| Formula | Symmetry | Functional | Volume [Å3/atom] | observed |
|---|---|---|---|---|
| ordered Al1.5Ga0.5O3 | Cm | AM05 | 9.8 | - |
| In3GaS4 | Pm | PBE+D3(BJ) | 24.9 | - |
| Si6CSn2Ge3 | Cm | SevenNet-0 (machine-learned potential) | 20.9 | - |
| CrB-type CaSi | Cmcm | DFT (PBE) | 23.7 | volume 24.22 Å³/atom (diffraction) |
| Cs2SnBr2I4 | Imm2 | PET-OMat-S (machine-learned potential) | 46.3 | - |
| BaAl2B2O7 | R32 | DFT (PBEsol) | 14.8 | - |
| BiTaO4 | Cmmm | DFT (PBE) | 14.5 | BiTaO4 (Pnna): volume 13.72 Å³/atom (diffraction) |
| CaPtGa | Pnma | DFT (PBEsol) | 19.4 | volume 20.14 Å³/atom (diffraction) |
| PbSi2Ge3 | F222 | PET-OMAD-S (machine-learned potential) | 24.3 | - |
| ordered PbS0.25Se0.75 | P4/mmm | PET-OMat-S (machine-learned potential) | 29.3 | - |
| HfTi2Si3O12 | P1 | MACE-MPA-0 (machine-learned potential) | 17.0 | - |
| clinopyroxene MgGeO3 | - | DFT (PBEsol) | 10.9 | volume 10.88 Å³/atom (293 K, diffraction) |